1. ordered Cd₀.₈Hg₀.₂S [R3m], external pressure of 8 GPa: HSE (remark: without LO-TO splitting) maximum zone-center phonon frequency (no LO-TO splitting) 341 cm⁻¹
2. 4H-Ge [P63/mmc], +3.6% biaxial strain in the (11-20) plane: PET-MAD-S 1.6 (machine-learned potential) (remark: without LO-TO splitting) maximum zone-center phonon frequency (no LO-TO splitting) 275 cm⁻¹; vs measured: unstrained Ge (Fd-3m): highest zone-centre phonon 301 cm⁻¹ (Raman spectroscopy)
3. MgTlO₆Cl [P312]: HSE (remark: without LO-TO splitting) maximum zone-center phonon frequency (no LO-TO splitting) 734 cm⁻¹
4. LuH2Cl [R-3m], on the lattice of LuH2Br: rVV10 (remark: without LO-TO splitting) maximum zone-center phonon frequency (no LO-TO splitting) 1265 cm⁻¹